{"compound": "ordered ZnS0.5Se0.5", "space_group": "Ima2, orthorhombic", "method": "PET-OMAD-S (machine-learned potential)", "volume [Å³/atom]": 20.7}
{"compound": "magnesium cadmium zinc oxide (MgCdZnO3)", "space_group": "P3m1, trigonal", "method": "r2SCAN", "K0 [GPa]": 122}
{"compound": "Sb2O5 (antimony pentoxide)", "space_group": "I4/mmm, tetragonal", "system": "in the unit cell of Ta2O5", "method": "PBE", "electronic density of states near the Fermi level (within about 0.2 eV) [states/eV per atom]": 0.191}
{"compound": "Pd3Cu", "space_group": "Cmmm", "system": "+1.6% biaxial strain in the (001) plane", "method": "rSCAN", "calculated bandgap [eV]": 0.00}
{"compound": "scandium lanthanum oxide (Sc3LaO6)", "space_group": "R3, rhombohedral", "method": "PBE", "Hill shear modulus [GPa]": 67.23, "Young's modulus (Voigt–Reuss–Hill average) [GPa]": 174.9, "second-order elastic constant C11 [GPa]": 270.6, "second-order elastic constant C12 [GPa]": 127.7, "second-order elastic constant C13 [GPa]": 89.20}
{"compound": "Na2TaAsO6", "space_group": "R-3, rhombohedral", "method": "PBE", "lowest zone-center optical phonon frequency (negative if imaginary) [cm⁻¹]": 70.67}
{"compound": "dhcp palladium", "method": "PBEsol", "volume [Å³/atom]": 14.6, "lab value": "Pd (Fm-3m): volume 14.75 Å³/atom (diffraction)"}
{"compound": "Na2FBr", "space_group": "Pmmn, orthorhombic", "method": "PBE0", "calculated minimum vertical band gap [eV]": 5.228}
{"compound": "4H-copper", "space_group": "P63/mmc, hexagonal", "method": "PBE", "volume [Å³/atom]": 12.0, "lab value": "Cu (Fm-3m): volume 11.81 Å³/atom (diffraction)"}
{"compound": "PdNi intermetallic", "space_group": "P-6m2, hexagonal", "system": "AFM, alternating (10-11) planes", "method": "PBE", "calculated bandgap [eV]": 0.00}
{"compound": "barium zirconium tin oxide (Ba2ZrSnO6)", "space_group": "Fm-3m, cubic", "system": "(001) plane strained biaxially by +1%", "method": "HSE06@PBE", "calculated minimum vertical band gap [eV]": 5.415, "lab value": "unstrained BaZr0.5Sn0.5O3 (alloy, Pm-3m): band gap 4.2 eV (UV-vis diffuse reflectance at room temperature)"}
{"compound": "HfZrS2Se2", "space_group": "Pm, monoclinic", "system": "+0.8% uniaxial strain parallel to [010]", "method": "WC", "calculated bandgap [eV]": 0.37}
{"compound": "α-quartz silica", "method": "PBE+D3", "calculated bandgap [eV]": 5.78, "lab value": "band gap 9.0 eV (quartz, approximate)"}
{"compound": "NaAlSi2O6", "space_group": "C2/c", "system": "on the lattice of NaScSi2O6", "method": "HSEsol", "calculated bandgap [eV]": 6.15}
{"compound": "strontium palladium arsenide (SrPd2As2)", "space_group": "I4/mmm, tetragonal", "method": "PET-OMAD-S (machine-learned potential)", "volume [Å³/atom]": 19.5}
{"compound": "titanium aluminum nitride (Ti3AlN4)", "space_group": "R-3m, rhombohedral", "method": "rVV10", "electronic density of states near the Fermi level (within about 0.2 eV) [states/eV per atom]": 0.386}